r2SCAN+rVV10 predicts that orthorhombic molybdenum platinum silicide MoPt2Si3 [#26] (+2% biaxial strain in the (001) plane) has a DOS near EF (about ±0.4 eV) of 0.200 states/eV per atom, a strain-induced change in total energy of 15.58 meV atom⁻¹ and an average of the two in-plane principal stresses (tension taken as positive) of 8.241 GPa.
vdW-DF-C09 predicts that an atomically thin sheet of lutetium lanthanum telluride LuLaTe6 has a computed VBM–CBM gap of 0.00 eV.
DFT-PBE gives CaAl2ZrO6 [I-42m] a computed smallest valence-to-conduction band gap at the same k-point of 2.751 eV.
DFT-PBEsol gives cubic iron zinc oxide Fe5ZnO8 [#216] (+0.5% uniaxial strain along [111]) (remark: not the ground state) an average volume per atom of 9.4 Å³/atom.
DFT-PBEsol gives CuZn2GaS4 [I-42m] (+1.5% uniaxial strain along [001], other dimensions held) (remark: doubtful) a static dielectric constant ε0 of 10.1.
SevenNet-l3i5 (machine-learned potential) predicts that cubic Sr2TiGeO6 [#225] has a bulk elastic modulus of 168 GPa.
DFT-PBE gives HfTiMo2CN3 [P3m1] (+1.2% uniaxial strain along [1-100]) a DOS near EF (about ±0.2 eV) of 0.688 states/eV per atom, a strain-induced change in total energy of 1.450 meV atom⁻¹ and a uniaxial tensile stress (negative in compression) of 3.663 GPa.
DFT-r2SCAN gives tetragonal barium calcium titanium oxide BaCaTi2O6 [#123] (+0.5% uniaxial strain along [110]) an average transverse strain of -0.116 %.
DFT (LDA) predicts that tetragonal GeSc2Se2Te2 [#119] (+1.6% biaxial strain in the (001) plane) has a computed smallest valence-to-conduction band gap at the same k-point of 0.316 eV.
MS2 predicts that hexagonal indium phosphide InP [#187] has an average volume per atom of 21.2 Å³/atom. In the lab, InP (F-43m) shows a volume of 25.03 Å³/atom (diffraction).
DFT-PBEsol gives DyNiSb [F-43m] a lowest ω_opt(Γ) (< 0 if imaginary) of 156.7 cm-1.
DFT-PBEsol gives trigonal molybdenum tungsten antimonide MoWSb2 [#164] (on the lattice of CrWSb2) a density of states at the Fermi level of 1.016 states/eV per atom, an avg. Fermi velocity vF of 2.889 10⁵ m/s, a spin polarization near the Fermi level of -13.65 % and a largest local magnetic moment (spin contribution) of 0.577 μB.